- kagome-staircase nickel orthovanadate, platinum atom occupying a vanadium lattice site (Pt_V), 1 out of 4: HSEsol computed largest spacing between adjacent energy levels near the Fermi level 1.520 eV, computed HOMO-LUMO gap 1.520 eV, total spin magnetic moment of the cell 11 μB, largest atomic spin magnetic moment 1.693 μB [experimental value: undoped Ni3V2O8 (Kagome staircase, Cmce): band gap 2.29 eV (single crystal, 300 K, optical absorption)]
- TaNb2C2 [R-3m], V substituting for Nb, 1 in 14: r2SCAN+SOC (remark: doubtful: it includes the strain energy of another functional's geometry) substitution energy E_sub 0.32 eV
- Ta5VMo4 [P4/mmm], (110) surface, 6.8 Å film: DFT-HSE06 (remark: doubtful: it includes the strain energy of another functional's geometry) surface energy per unit area 2.99 J m⁻²
- Ti₃MoAl₂ [P-3m1]: MACE-MPA-0 (machine-learned potential) elastic stiffness constant C44 58.85 GPa, Poisson's ratio (Hill) 0.309, speed of sound (longitudinal, polycrystalline) 6.684 km s⁻¹, polycrystalline transverse sound velocity 3.514 km s⁻¹, Debye temperature (elastic) 465.9 K
- GaAlSe₃, neutral vacancy on the gallium sublattice (V_Ga) in a sheet, supercell of 30 atoms: GAM (remark: doubtful) E_vac − E_CBM 5.17 eV
- ZrTeSe₄ [C2/m], neutral vacancy on the zirconium sublattice (V_Zr), supercell of 36 atoms: DFT (LDA) (remark: doubtful: the cell, or its vacuum, may be too small for this result) computed largest spacing between adjacent energy levels near the Fermi level 0.333 eV, computed HOMO-LUMO gap 0.333 eV
- K2NiF4-type C2S, scandium atom occupying a calcium lattice site (Sc_Ca), 1 out of 18: r2SCAN+D3(BJ) total spin magnetic moment of the cell 1 μB, largest atomic spin magnetic moment 0.524 μB
- NbI5 [P21/c], Zr substituting for Nb, 12.5% Zr: HSE06+D3(BJ) computed largest spacing between adjacent energy levels near the Fermi level 0.986 eV, computed HOMO-LUMO gap 0.000 eV [experimental value: undoped NbI5 (phase not stated): band gap 1.0 eV]
- LiCuZnHfS4 [P222]: DFT-PBEsol harmonic average of the effective mass of holes over crystal directions 1.306 m_0, arithmetic mean of the Voigt and Reuss shear moduli 16.85 GPa, Young's modulus E in the Hill approximation 46.39 GPa, frequency of the highest optical mode at Γ in the computed cell 398.6 cm⁻¹, ΔH_mix relative to Cu₂ZnHfS₄ (P-42m) and Li₂ZnHfS₄ (P-42m) 4.558 meV/atom, Poisson's ratio (Hill) 0.376
- La₅IrGa₂ [Pbam]: HSE12s average DOS within approximately ±0.4 eV of the Fermi level 0.842 states/eV per atom
- La₂Fe₂O₃S₂(100) [I4/mmm], film thickness 3.9 Å: PBEsol+DMFT long-time d-shell moment in the paramagnet (maximum over sites) 3.796 μB, largest instantaneous d-shell moment m_inst 3.827 μB
- CrAu₈Ag₂ [P-1]: DFT-r2SCAN (remark: not the ground state) average volume per atom 17.3 A^3/atom
- Be₂HgZnS₄(010) [Cm], film thickness 3.7 Å: DFT-HSE06 surface energy per unit area 0.18 J m⁻²
- HfTiBr₆ [P-31m], neutral hafnium interstitial (Hfᵢ), supercell of 24 atoms: r2SCAN+D3(BJ) largest atomic spin magnetic moment 1.283 μB
- In₄Ga₂P₅As [Pm], neutral vacancy on the gallium sublattice (V_Ga) (next to 4 P), pure-element reservoirs, 24-atom supercell: SevenNet-0 (machine-learned potential) defect formation enthalpy ΔHf 2.83 eV
- PtPd₄Cu₃ [Pmma], neutral vacancy on the palladium sublattice (V_Pd) (site 2 of 2), pure-element reservoirs, 32-atom supercell: DFT-PBEsol defect formation enthalpy ΔHf 1.57 eV
- Sc₂CoPt₃Si₄ [P-4m2], arsenic atom occupying a silicon lattice site (As_Si) (site 3 of 3), 1 out of 16: optPBE-vdW (remark: doubtful: it includes the strain energy of another functional's geometry) substitution energy E_sub 0.60 eV
- Zr₃IrN [Cmcm], tin atom occupying a zirconium lattice site (Sn_Zr) (15-fold site), 1 out of 18: DFT-r2SCAN substitution energy E_sub 1.78 eV
- rock-salt HfC [Fm-3m], Sn substituting for Hf, 1 in 16: DFT-r2SCAN substitution energy E_sub 6.16 eV
- Ti₄NiGaN₂(11-20) [P-6m2], film thickness 4.4 Å: r2SCAN+rVV10 (remark: doubtful: it includes the strain energy of another functional's geometry) surface energy per unit area 2.47 J m⁻²
- La₂PdCuGe₂ [P-6m2]: DFT (LDA) computed band gap Eg 0.00 eV
- CsTe [Pbam], bismuth atom occupying a tellurium lattice site (Bi_Te), 1 out of 16: DFT-HSE06 computed largest spacing between adjacent energy levels near the Fermi level 0.834 eV, computed HOMO-LUMO gap 0.834 eV, total spin magnetic moment of the cell 1 μB, largest atomic spin magnetic moment 0.303 μB
- Zr₃NbPd₂, slab cut parallel to the (110) plane, ~10 Å thick ({110} of the parent cubic lattice), outermost Pd replaced by Cu: HISS computed band gap Eg 0.00 eV
- NbRu₅Al₄(101) [P4/mmm], film thickness 8.9 Å: DFT-r2SCAN mean nearest-neighbor separation 2.512 angstrom, slab thickness between the outermost nuclei 7.810 angstrom, minimum interatomic distance 2.439 angstrom